Simulation summary

Compound, Space group, System, experiment, Method, Remark, Result
Mg3Zn2O5, R-3m, under uniaxial strain of -2% in the [1-100] direction, -, GGA-PBEsol, -, V/N 9.4 Å³ per atom
Ti3HfCP3, R3m, -, -, GGA-PBE, -, V/N 14.7 Å³ per atom
PZT 50/50, I4mm, -0.75% (001) biaxial strain, -, GGA-PBEsol, without LO-TO splitting, top zone-centre optical mode 806 cm^-1
Ba2CaTi3O9, P-3m1, -, -, GGA-PBEsol, without LO-TO splitting, top zone-centre optical mode 788 cm^-1
Ni2Cu3Al5, P4/mmm, +3% shear strain between [001] and [100], -, GGA-PBE, -, average DOS within approximately ±0.2 eV of the Fermi level 0.226 states/eV per atom; E(ε) − E(0) 3.512 meV/atom; tangential stress 3.034 GPa
GaAl3PAs3, Cm, under uniaxial strain of -0.8% in the [010] direction, -, PBE0@PBE, -, computed minimum direct energy gap 2.820 eV
Sn2FeNbO6, P4/mmm, at 6 GPa, -, WC, -, average DOS within approximately ±0.2 eV of the Fermi level 0.330 states/eV per atom; electron spin polarization in an energy window around E_F -56.55 %; maximum local spin moment 2.490 μB
thorium germanate, I41/a, "(001) biaxial strain, ε_∥ = +1.5%, ε_⊥ = 0", -, GGA-PBEsol, -, low-frequency dielectric constant 21.3
MgZr3, Pm-3m, -, -, EAM (force field), -, arithmetic mean of the Voigt and Reuss shear moduli 33.04 GPa; aggregate Young's modulus Y (VRH) 89.84 GPa; C11 128.1 GPa; C12 95.94 GPa; C44 53.28 GPa
CuAu, P4/mmm, fixed CuIn cell, -, GGA-PBE, -, ⟨d_NN⟩ 2.873 Å; average distance from the Au site to its 12 nearest neighbors 2.948 Å
Y2Sc2InN5, I4mm, -1% (001) biaxial strain, -, GGA-PBE, -, V/N 13.2 Å³ per atom
calcite-type gallium borate, -, -, "a = 4.566, c = 14.176 Å (100 K, diffraction)", GGA-PBE, -, unit cell dimension a 4.632 Å; c lattice constant 14.43 Å; mass density 4.775 g/cm3; ⟨d_NN⟩ 1.514 Å; min. B–1NN distance 1.387 Å; maximum first-shell B–neighbour separation r_max 1.387 Å
PbSi3Ge4, Amm2, -, -, GGA-PBEsol, doubtful: it includes the strain energy of another functional's geometry, E_f 0.16 eV atom⁻¹
ZrTiSe4, P-4m2, -, -, PW91, doubtful: so small a gap may close between the k-points, computed electronic band gap 0.02 eV
Ag3Cu4Al3, P3m1, +1.5% (0001) biaxial strain, -, r²SCAN, -, unit cell dimension a 2.843 Å; c lattice constant 20.93 Å; mass density 7.463 g/cm3; ⟨d_NN⟩ 2.611 Å; min. Ag–1NN distance 2.726 Å; maximum first-shell Ag–neighbour separation r_max 2.843 Å
InGaTe2, I222, +2% (010) biaxial strain, -, GGA-PBE, -, E(ε) − E(0) 2.811 meV/atom; average of the two in-plane principal stresses (tension taken as positive) 0.767 GPa
RuIr2Co, C2/m, -1.6% (001) biaxial strain, -, GGA-PBE, -, magnetic moment 0.31 μB/atom
alpha-cristobalite silica, -, under uniaxial strain of -0.5% in the [001] direction, "unstrained SiO2 (P42/mnm): optical gap = 8.75 eV (single crystal, 290 K, optical absorption threshold)", PW91, -, computed minimum direct energy gap 5.589 eV
HfTaMoC3, P-3m1, at 10 GPa, -, r²SCAN, -, (V − V_0)/V_0 -3.001 %
YGaAl2N4, Pm, -, -, GGA-PBE, -, hole conductivity effective mass (directional harmonic mean) 2.215 m_e
TaWMoSi6, Cm, +1.5% [100]/[010] shear strain, -, GGA-PBEsol, -, ⟨d_NN⟩ 2.608 Å; min. W–1NN distance 2.605 Å; maximum first-shell W–neighbour separation r_max 2.655 Å
MoZn3, Pm-3m, fixed TiZn3 cell, -, GGA-PBE, doubtful, mean Fermi speed 4.258 10⁵ m/s
PbZnSe2, R-3m, -, -, MACE-MPA-0 (machine-learned potential), -, bulk modulus K 57 GPa
wurtzite germanium carbide, -, hexagonal wurtzite as starting point, -, r2SCAN+rVV10, -, ΔE (vs. R3m phase) 4.08 meV/atom
rutile MgF2, P42/mnm, -3% uniaxial strain along [100], -, WC, -, "E(ε) − E(0) 1.185 meV/atom; σ (uniaxial, tension positive) -1.196 GPa"
rock salt titanium carbide, -, -, -, LDA, -, average DOS within approximately ±0.2 eV of the Fermi level 0.155 states/eV per atom; mean Fermi speed 5.508 10⁵ m/s
Si2GeN4, P21/m, +2.4% biaxial strain in the (100) plane, -, HSE06@PBE, -, computed electronic band gap 4.65 eV
Ba, Im-3m, -, "shear modulus = 4.86 GPa (A2, 298 K), Young's modulus = 13 GPa (bcc), C11 = 12.6 GPa (single crystal), C12 = 8 GPa (single crystal)", GGA-PBE, -, average DOS within approximately ±0.2 eV of the Fermi level 1.257 states/eV per atom; mean Fermi speed 3.738 10⁵ m/s; arithmetic mean of the Voigt and Reuss shear moduli 5.77 GPa; aggregate Young's modulus Y (VRH) 14.24 GPa; C11 12.01 GPa; C12 7.35 GPa
NbVWS8, Cm, at 3 GPa, -, r2SCAN+D3(BJ), -, average DOS within approximately ±0.4 eV of the Fermi level 0.252 states/eV per atom
RuNi3GeSi3, R3, -, -, GGA-PBEsol, -, V/N 11.8 Å³ per atom
Sr3LaTaAl3O12, Amm2, under uniaxial strain of -0.8% in the [100] direction, -, GGA-PBEsol, -, computed electronic band gap 0.00 eV
PrLaAl2Si2, Imm2, -, -, PET-OMat-S (machine-learned potential), -, V/N 22.5 Å³ per atom